First-principles data

Within MACE-MPA-0+D3(BJ) (machine-learned potential), rhombohedral GaSbSe2Te [R3m, rhombohedral] is found to have an atomic volume of 25.2 Å³ per atom. Within rSCAN, a neutral C-on-N antisite in HfTaCN [R3m] (28-atom cell, from the pure elements) (remark: doubtful: it includes the strain energy of another functional's geometry) is found to have a formation enthalpy of 1.14 eV. A vanadium dopant on a tantalum site in a sheet of TaWS4 (1 out of 6) was studied in PBE, where its WF equals 5.77 eV. rhombohedral InAlO3 [R3c, rhombohedral] was studied in PBEsol, where its atomic volume equals 10.2 Å³ per atom. tetragonal Cu2GaBSe4 [I-4, tetragonal] was studied in PBE+D3(BJ), where its elastic tensor component C13 equals 63.82 GPa, its elastic tensor component C33 equals 109.0 GPa, its elastic tensor component C44 equals 40.94 GPa, its polycrystalline Poisson's ratio ν (Hill average) equals 0.313, its polycrystalline P-wave velocity equals 4.704 km s⁻¹ and its polycrystalline transverse sound velocity equals 2.453 km s⁻¹. Within PBE, orthorhombic ordered InTe0.5S0.5(100) [Pmn21, orthorhombic] (slab thickness = 8.4 Å) is found to have an electron affinity (EA) of 4.37 eV. Within PET-OMat-S (machine-learned potential), cubic IrPt3 [Pm-3m, cubic] is found to have an atomic volume of 15.4 Å³ per atom. Within PBEsol, trigonal GeSiC(11-20) [P3m1, trigonal] (slab thickness = 4.9 Å) is found to have an E_surf of 1.31 J/m2. Within PBE, the point defect C_N (next to 3 Mg and 1 Sn) in rhombohedral MgSnN2 (magnesium tin nitride) [R3m, rhombohedral] (1 out of 14) is found to have a calculated maximum gap around the Fermi energy of 0.220 eV and a calculated gap between the highest occupied and lowest unoccupied levels of 0.000 eV. When undoped MgSnN2 (alloy, Fm-3m) is measured, the band gap is 2.3 eV. The (110) surface of BeTe [F-43m] (13.9 Å film) was studied in r2SCAN+D4, where its electron affinity (EA) equals 3.53 eV. Within r2SCAN, Sb substituting for Ge in Bi2GeO5 [Cmc21] (1 in 4) is found to have a total spin magnetic moment of the cell of 1 Bohr magnetons and a highest spin moment of any atom of 0.207 Bohr magnetons. Within PET-MAD-S 1.6 (machine-learned potential), cubic boron arsenide(110) [F-43m, cubic] (slab thickness = 6.8 Å) is found to have an E_surf of 1.60 J/m2. Within PBE, CdZnO2 [P-4m2] (remark: doubtful) is found to have a GH of 26.56 GPa, a VRH Young's modulus of 73.70 GPa, an elastic tensor component C11 of 157.7 GPa, an elastic tensor component C12 of 64.28 GPa, an elastic tensor component C13 of 100.7 GPa and an elastic tensor component C33 of 134.1 GPa. Within PBEsol, monoclinic NaSc2AgO4 [C2/m, monoclinic] is found to have a unit cell dimension a of 11.35 Å, a lattice constant b of 3.184 Å, a c-axis lattice parameter of 5.487 Å, a density ρ of 4.926 g cm⁻³, an average nearest-neighbor distance of 2.162 Å and a conventional unit-cell parameter β of 104.4 °. The point defect Vac_N[0] (site 4 of 8) in monoclinic ordered Si0.5Ge2.5N4 [Pm, monoclinic] (28 atoms per supercell) was studied in r2SCAN (remark: doubtful), where its total spin magnetic moment of the cell equals 0.500 Bohr magnetons and its highest spin moment of any atom equals 0.155 Bohr magnetons. Within PBE, monoclinic Hf2SiGe3N8 [Cm, monoclinic] (remark: doubtful: it includes the strain energy of another functional's geometry) is found to have a mixing enthalpy with respect to R3m HfGe2N4 and R3m HfSi2N4 of -0.512 meV atom⁻¹. The (100) surface of VMoCo2Si2 [Pmn21] (7.1 Å film) was studied in PET-OMat-S (machine-learned potential), where its E_surf equals 2.89 J/m2. Within PBE, 2H-WSSe [P63mc, hexagonal] is found to have a calculated maximum gap around the Fermi energy of 0.824 eV and a calculated gap between the highest occupied and lowest unoccupied levels of 0.824 eV. In the lab, WSSe (P3m1) shows an optical gap of 1.9 eV (film, 1 layer, 0 K, photoluminescence). Within PBE+D3(BJ), the (11-20) surface of InAl4P5 [R3m] (5.9 Å film) is found to have a VBM depth below vacuum of 5.67 eV. A 2D form of monoclinic ordered Hf0.5Ti0.5S2 [P2/m, monoclinic] (1-layer slab) was studied in LDA, where its calculated E_gap equals 0.26 eV. Br substituting for S (site 2 of 3) in TiSn3S4Se4 [Cm] (1 in 8) was studied in r2SCAN, where its unit cell dimension a equals 12.78 Å, its lattice constant b equals 7.655 Å, its c-axis lattice parameter equals 7.446 Å, its average distance from the dopant site to its 3 nearest neighbors equals 2.876 Å and its per-atom volume change ΔV/V0 equals 1.558 %. Within BLYP, trigonal NbWCN(11-20) [P3m1, trigonal] (slab thickness = 4.4 Å) (remark: doubtful: it includes the strain energy of another functional's geometry) is found to have an E_surf of 2.74 J/m2. A sheet of MoNbS4 was studied in PBEsol, where its WF equals 6.10 eV. The point defect Vac_Pt[0] in a sheet of PtS2 (platinum disulfide) (in-plane strain εxx = εyy = +2%, 36 atoms per cell) was studied in PBE, where its electron affinity (EA) equals 4.92 eV. rhombohedral AlBNSb(11-20) [R3m, rhombohedral] (slab thickness = 10.2 Å) was studied in PBEsol, where its E_surf equals 0.48 J/m2. The point defect Cl_O (site 3 of 4) in monoclinic MgZnW2O8 [P2, monoclinic] (1 out of 16) was studied in PBE, where its total spin magnetic moment of the cell equals 1 Bohr magnetons and its highest spin moment of any atom equals 0.653 Bohr magnetons. Within r2SCAN, the point defect Al_Be in antifluorite diberyllium boride (1 out of 32) is found to have a N(E) within ~0.4 eV of EF of 0.242 states/eV per atom. Within PBEsol, AgGaTe2 [I-42d] is found to have a unit cell dimension a of 6.306 Å and a c-axis lattice parameter of 12.00 Å. Experimentally, AgGaTe2 (I-42d) has a = 6.283, c = 11.94 Å (chalcopyrite). Within PBEsol, a (010)-oriented surface of scotlandite (lead sulfite) (slab thickness = 5.3 Å) is found to have an average nearest-neighbor distance of 1.705 Å, a distance between the top and bottom atomic planes of the slab of 4.793 Å and a shortest interatomic distance d_min of 1.487 Å. Within PBE, TiSi2-type titanium digermanide(001) (slab thickness = 4.4 Å) is found to have a N(E) within ~0.2 eV of EF of 0.623 states/eV per atom. orthorhombic TiSnS4(110) [Imma, orthorhombic] (slab thickness = 7.6 Å) was studied in PBE, where its average nearest-neighbor distance equals 2.401 Å, its distance between the top and bottom atomic planes of the slab equals 5.778 Å and its shortest interatomic distance d_min equals 2.312 Å. Within PBE, rhombohedral Ge4SSe2Te [R3m, rhombohedral] is found to have a unit cell dimension a of 4.001 Å and a c-axis lattice parameter of 41.66 Å.